First-principles data

YP (Fm-3m); DFT-PBEsol; density: 4.527 g/cm³; mean distance to the nearest neighbour: 2.802 Å; lattice constant a: 5.603 Å; mean distance from the P site to its 6 nearest neighbours: 2.802 Å; vs expt.: density = 4.388 g/cm³ (X-ray), a = 5.661 Å (X-ray diffraction)
In₂GeSiO₇ (C2/m, monoclinic), C2/m-type order, 100% pairs of dissimilar atoms; DFT-r2SCAN; density: 5.343 g/cm³; mean distance to the nearest neighbour: 1.762 Å; lattice constant a: 10.49 Å; lattice constant b: 8.756 Å; lattice constant c: 6.655 Å; β of the conventional cell: 115.9 °
Cd2Be2ZnTe5 (R3m); DFT-r2SCAN; density: 5.473 g/cm³; mean distance to the nearest neighbour: 2.569 Å; lattice constant a: 4.304 Å; lattice constant c: 53.69 Å; mean distance from the Be site to its 4 nearest neighbours: 2.549 Å
GeY₂S₄ (I4̄m2, tetragonal); DFT-PBEsol; density: 3.944 g/cm³; mean distance to the nearest neighbour: 2.689 Å; lattice constant a: 5.428 Å; lattice constant c: 10.82 Å; mean distance from the Y site to its 6 nearest neighbours: 2.704 Å
Sr₂HgOsO₆ (Fm3̄m, cubic); DFT-PBEsol; density: 7.694 g/cm³; mean distance to the nearest neighbour: 2.149 Å; lattice constant a: 8.299 Å; mean distance from the Hg site to its 6 nearest neighbours: 2.238 Å
Nb₂Se₃Te (P3̄m1, trigonal), P3̄m1-type order, 20% pairs of dissimilar atoms; PBE+D3(BJ); density: 7.094 g/cm³; mean distance to the nearest neighbour: 2.623 Å; lattice constant a: 3.466 Å; lattice constant c: 24.76 Å
Ga₂AlInAsP₃ (Cm, monoclinic); DFT-PBEsol; density: 4.234 g/cm³; mean distance to the nearest neighbour: 2.387 Å; lattice constant a: 13.11 Å; lattice constant b: 3.962 Å; lattice constant c: 6.886 Å; β of the conventional cell: 99.89 °
α-elemental iron; DFT-PBE; density: 8.194 g/cm³; mean distance to the nearest neighbour: 2.450 Å; lattice constant a: 2.829 Å; mean distance from the Fe site to its 8 nearest neighbours: 2.450 Å; vs expt.: density = 7870 kg/m³, or 7.87 g/cm³ (at STP), a = 2.866 Å (bcc, ferrite phase in carbon steel)
TiVO4 (I-4m2), started as Pmn21; DFT-PBEsol; density: 4.124 g/cm³; mean distance to the nearest neighbour: 1.908 Å; lattice constant a: 3.739 Å; lattice constant c: 9.380 Å; shortest distance from V to another atom: 1.900 Å
Ba2ZrTiO6 (P4/mmm); DFT-PBE; density: 5.986 g/cm³; mean distance to the nearest neighbour: 2.206 Å; lattice constant a: 5.830 Å; lattice constant c: 4.160 Å; mean distance from the Ba site to its 12 nearest neighbours: 2.924 Å
Sn₈C₇Ge (P3m1, trigonal); rev-vdW-DF2; density: 6.540 g/cm³; mean distance to the nearest neighbour: 2.227 Å; lattice constant a: 3.633 Å; lattice constant c: 24.58 Å; mean distance from the Sn site to its first shell of neighbours: 2.213 Å
MgZn2S3 (Cm), Cm order; DFT (LDA); density: 3.528 g/cm³; mean distance to the nearest neighbour: 2.315 Å; lattice constant a: 6.611 Å; lattice constant b: 11.46 Å; lattice constant c: 6.622 Å; β of the conventional cell: 109.4 °
IrPdGe₂ (Pmc2₁, orthorhombic); DFT-PBE; density: 11.35 g/cm³; mean distance to the nearest neighbour: 2.493 Å; lattice constant a: 3.673 Å; lattice constant b: 6.305 Å; lattice constant c: 5.611 Å; mean distance from the Pd site to its 10 nearest neighbours: 2.764 Å
NaGaSeTe (P4mm, tetragonal); DFT-PBEsol; density: 5.320 g/cm³; mean distance to the nearest neighbour: 2.988 Å; lattice constant a: 3.400 Å; lattice constant c: 8.079 Å; mean distance from the Na site to its 13 nearest neighbours: 3.292 Å
WPtSi (Pnma, orthorhombic); DFT-PBE; density: 15.30 g/cm³; mean distance to the nearest neighbour: 2.398 Å; lattice constant a: 6.014 Å; lattice constant b: 4.012 Å; lattice constant c: 7.322 Å; mean distance from the W site to its 15 nearest neighbours: 2.933 Å
MgZnSSe (R3m, rhombohedral); DFT-PBEsol; density: 3.701 g/cm³; mean distance to the nearest neighbour: 2.383 Å; lattice constant a: 3.995 Å; lattice constant c: 19.55 Å; mean distance from the Mg site to its 4 nearest neighbours: 2.472 Å
FeCoAu (Pmm2); DFT-PBEsol; density: 13.19 g/cm³; mean distance to the nearest neighbour: 2.501 Å; lattice constant a: 2.691 Å; lattice constant b: 3.581 Å; lattice constant c: 8.144 Å; mean distance from the Au site to its 12 nearest neighbours: 2.692 Å
iron(III) vanadate (Cmcm, orthorhombic); DFT-PBE; density: 3.831 g/cm³; mean distance to the nearest neighbour: 1.765 Å; lattice constant a: 5.672 Å; lattice constant b: 8.378 Å; lattice constant c: 6.230 Å; mean distance from the V site to its 4 nearest neighbours: 1.735 Å; vs expt.: a = 5.628, b = 8.272, c = 6.112 Å (diffraction, on the paper's own axes); FeVO4 (P-1): density = 3.6 g/cm³
B3 aluminium arsenide, (001) biaxial strain, ε = +1%; DFT-PBE; density: 3.557 g/cm³; mean distance to the nearest neighbour: 2.491 Å; shortest distance from As to its first shell of neighbours: 2.491 Å; longest distance from As to its first shell of neighbours: 2.491 Å; strain normal to the (001) plane: -0.954 %; vs expt.: unstrained AlAs (zincblende, F-43m): density = 3.74 g/cm³ (300 K)
LaLuSc₂O₆ (P4/mmm, tetragonal); DFT-PBE; density: 6.316 g/cm³; mean distance to the nearest neighbour: 2.182 Å; lattice constant a: 5.709 Å; lattice constant c: 4.032 Å; mean distance from the Sc site to its 6 nearest neighbours: 2.018 Å
Bi2TiCoO6 (Fm-3m); DFT-PBEsol; density: 9.174 g/cm³; mean distance to the nearest neighbour: 2.057 Å; lattice constant a: 7.660 Å; mean distance from the Bi site to its 12 nearest neighbours: 2.708 Å
NbVSi2 (Cmmm); DFT-PBE; density: 5.731 g/cm³; mean distance to the nearest neighbour: 2.507 Å; lattice constant a: 3.421 Å; lattice constant b: 4.493 Å; lattice constant c: 7.542 Å; mean distance from the Nb site to its 12 nearest neighbours: 2.817 Å
palladium ditelluride (P3̄m1, trigonal); rev-vdW-DF2; density: 8.104 g/cm³; mean distance to the nearest neighbour: 2.726 Å; lattice constant a: 4.073 Å; lattice constant c: 5.156 Å; mean distance from the Pd site to its 6 nearest neighbours: 2.726 Å; vs expt.: density = 8.33 g/cm³ (Cd(OH)2 (C6) type, single crystal, pycnometry), a = 4.037, c = 5.126 Å (Cd(OH)2 type, 293 K, X-ray powder diffraction)
VHfCN (R3m, rhombohedral); DFT-PBEsol; density: 10.40 g/cm³; mean distance to the nearest neighbour: 2.136 Å; lattice constant a: 3.076 Å; lattice constant c: 14.93 Å; mean distance from the V site to its 6 nearest neighbours: 2.120 Å
Cr₂OSeI₂ (Pmm2, orthorhombic); r2SCAN+rVV10; density: 5.145 g/cm³; mean distance to the nearest neighbour: 2.404 Å; lattice constant a: 3.572 Å; lattice constant b: 4.678 Å; lattice constant c: 8.745 Å; mean distance from the Se site to its 4 nearest neighbours: 2.388 Å
InGaCl₂Br₂ (C2/m, monoclinic); rev-vdW-DF2; density: 4.274 g/cm³; mean distance to the nearest neighbour: 2.592 Å; lattice constant a: 11.55 Å; lattice constant b: 3.691 Å; lattice constant c: 8.176 Å; β of the conventional cell: 112.2 °
BaSrCrBiS₆ (F4̄3m, cubic); DFT-PBE; density: 4.494 g/cm³; mean distance to the nearest neighbour: 2.606 Å; lattice constant a: 10.01 Å; mean distance from the S site to its first shell of neighbours: 2.329 Å
ScTiCo₄ (F4̄3m, cubic); DFT-PBEsol; density: 7.452 g/cm³; mean distance to the nearest neighbour: 2.482 Å; lattice constant a: 6.641 Å; mean distance from the Ti site to its 16 nearest neighbours: 2.784 Å
HfSnSe4 (Cmmm); DFT-PBE; density: 6.168 g/cm³; mean distance to the nearest neighbour: 2.668 Å; lattice constant a: 9.005 Å; lattice constant b: 9.208 Å; lattice constant c: 3.981 Å; mean distance from the Se site to its 3 nearest neighbours: 2.704 Å
Ca₅Si₃ (I4/mcm, tetragonal); DFT-PBEsol; density: 2.265 g/cm³; mean distance to the nearest neighbour: 2.899 Å; lattice constant a: 7.562 Å; lattice constant c: 14.59 Å; mean distance from the Ca site to its first shell of neighbours: 3.285 Å; vs expt.: density = 2.22 g/cm³ (Cr5B3 type, single crystal, X-ray density), a = 7.649, c = 14.835 Å (diffraction)
Sc₂RuFeO₆ (R3, rhombohedral); DFT-PBE; density: 5.074 g/cm³; mean distance to the nearest neighbour: 2.022 Å; lattice constant a: 5.225 Å; lattice constant c: 14.24 Å; mean distance from the Sc site to its 6 nearest neighbours: 2.134 Å
eta-AuSn₄ (Ccce, orthorhombic); DFT-PBEsol; density: 8.961 g/cm³; mean distance to the nearest neighbour: 2.861 Å; lattice constant a: 6.489 Å; lattice constant b: 11.77 Å; lattice constant c: 6.521 Å; mean distance from the Au site to its 8 nearest neighbours: 2.874 Å; vs expt.: a = 6.516 Å (298 K, Bond X-ray diffractometry, on the paper's own axes); AuSn4 (Aea2): density = 8.931 g/cm³ (297.8 K, specific gravity of alloy at this composition)